Task: estimate the r2SCAN meta-GGA result for Ga7P3AsSb3 (space group Imm2).
Answer: density of electronic states g(E) within roughly 0.4 eV on either side of the Fermi level 0.413 states/eV per atom

Task: estimate the DFT (PBEsol) result for cubic MnF3 (space group Pm-3m) (no spin).
Answer: volume per atom 12.8 Å³ per atom
When MnF3 (C2/c) is measured, the volume is 12.55 Å³/atom (diffraction).

Q: What does r2SCAN meta-GGA give for orthorhombic Ru3Ni (space group Pmm2) (+0.75% biaxial strain in the (001) plane)?
A: The volume per atom is 13.0 Å³ per atom.

Q: What does PET-OMAD-S (machine-learned potential) give for monoclinic KMgPO4 (space group P21/c)?
A: The volume per atom is 14.8 Å³ per atom.

Task: estimate the HSE06+D3 result for tetragonal IrSi4O10 (space group P4/ncc) (on the lattice of CoSi4O10) (remark: doubtful: two programs disagree under rVV10).
Answer: largest on-site spin moment 1.935 μ_B

Task: estimate the optB88-vdW result for In3Ga3P5As (space group P3m1) (-1% uniaxial strain along [1-100]).
Answer: calculated electronic band gap 0.52 eV

Task: estimate the TM result for trigonal NiIr2Si2 (space group P-3m1).
Answer: E_form -0.60 eV per atom

Task: estimate the r2SCAN meta-GGA result for cubic CrMn2Fe (space group Fm-3m) (remark: doubtful).
Answer: magnetic moment 1.01 Bohr magnetons per atom

Q: What does r2SCAN meta-GGA give for Ni7Ir (space group P4/mmm)?
A: The magnetic moment is 0.72 Bohr magnetons per atom.

Task: estimate the HSE06 hybrid DFT result for orthorhombic HfTiO4 (space group Cmmm).
Answer: Debye characteristic temperature from elastic data 607.4 K

Task: estimate the vdW-DF result for MnZnCd2In3 (space group C2/m) (remark: doubtful).
Answer: density of electronic states g(E) within roughly 0.2 eV on either side of the Fermi level 0.423 states/eV per atom

Q: What does PET-OMAD-S (machine-learned potential) give for ScSnN2 (space group P4/mmm)?
A: The lowest optical phonon frequency at Γ (imaginary shown as negative) is 153.2 1/cm.

Task: estimate the r2SCAN meta-GGA result for tetragonal Mn2CoPt2Ni (space group P4mm) (remark: not the ground state).
Answer: volume per atom 13.6 Å³ per atom

Q: What does optB86b-vdW give for Hf4CO (space group I41md)?
A: The density of electronic states g(E) within roughly 0.4 eV on either side of the Fermi level is 0.430 states/eV per atom.

Task: estimate the r2SCAN meta-GGA result for tetragonal CaYPd4Si2P2 (space group P4mm).
Answer: volume per atom 16.8 Å³ per atom

Q: What does r2SCAN meta-GGA give for tetragonal WO2 (space group I41/amd)?
A: The density of electronic states g(E) within roughly 0.2 eV on either side of the Fermi level is 0.281 states/eV per atom.

Q: What does DFT-LDA give for cubic Mg2SiSe4 (space group Fd-3m)?
A: The G_VRH is 30.25 GPa, the aggregate Young's modulus Y (VRH) is 78.88 GPa, the elastic tensor component C11 is 96.88 GPa, the elastic tensor component C12 is 52.10 GPa, the elastic tensor component C44 is 37.00 GPa and the Hill-averaged Poisson ratio is 0.304.

Q: What does PET-MAD-S 1.6 (machine-learned potential) give for trigonal La2Au6Zn (space group P-3m1) (remark: without LO-TO splitting)?
A: The maximum zone-center phonon frequency (no LO-TO splitting) is 186 1/cm.

Task: estimate the mBJ result for A-type Y2O3 (space group P-3m1).
Answer: direction-averaged hole mass mh (harmonic mean) 1.191 m0

Q: What does r2SCAN meta-GGA give for MgCdS2 (space group P3m1) (+2% biaxial strain in the (10-10) plane, other dimensions held)?
A: The effective mass of electrons is 0.22 m0.

Q: What does DFT-LDA give for trigonal MgHg2Se3 (space group P-3m1)?
A: The density of electronic states g(E) within roughly 0.2 eV on either side of the Fermi level is 0.460 states/eV per atom.

Task: estimate the r2SCAN meta-GGA result for monoclinic TiHf2NbO8 (space group Cm) (+2.4% uniaxial strain along [001], other dimensions held).
Answer: total energy per atom referenced to zero strain 7.427 meV/atom and uniaxial normal stress (compression negative) 7.693 GPa

Task: estimate the r2SCAN+D3(BJ) result for triclinic C23H11F5Te2S2 (space group P-1).
Answer: E_form -0.17 eV per atom

Q: What does PET-MAD-S 1.6+D3(BJ) (machine-learned potential) give for trigonal SrMgZnF6 (space group P312) (+1% biaxial strain in the (0001) plane, other dimensions held)?
A: The total energy per atom referenced to zero strain is 1.554 meV/atom and the average in-plane stress (tensile positive) is 1.760 GPa.

Q: What does PET-OMat-S (machine-learned potential) give for monoclinic Ca2RuRhO6 (space group C2/m)?
A: The volume per atom is 11.4 Å³ per atom.

Q: What does DFT-LDA give for hexagonal AsSe (space group P63/mmc) (at 4.5 GPa)?
A: The volume per atom is 23.2 Å³ per atom.
Experimentally, AsSe (P21/c) at ambient pressure has a volume of 26.65 Å³/atom (diffraction).

Q: What does PET-OMat-S (machine-learned potential) give for tetragonal Ni5LiP (space group P4/mmm)?
A: The volume per atom is 11.3 Å³ per atom.

Q: What does PET-MAD-S 1.6 (machine-learned potential) give for monoclinic B3AlN3Sb (space group Pm)?
A: The B0 is 62 GPa.

Q: What does DFT (PBEsol) give for normal spinel MgAl2O4 (-1.5% uniaxial strain along [111])?
A: The volume per atom is 9.4 Å³ per atom.
Measurements on unstrained MgAl2O4 (Fd-3m) find a volume of 9.45 Å³/atom (diffraction).

Q: What does r2SCAN+rVV10 give for rhombohedral RbRhS2 (space group R3m)?
A: The direction-averaged hole mass mh (harmonic mean) is 1.304 m0.

Task: estimate the r2SCAN meta-GGA result for CoNiGe2 (space group P21/m).
Answer: volume per atom 12.7 Å³ per atom

Q: What does r2SCAN meta-GGA give for monoclinic La8Cu2Ag (space group C2/m)?
A: The min. La–1NN distance is 2.834 angstrom and the maximum first-shell La–neighbour separation r_max is 3.866 angstrom.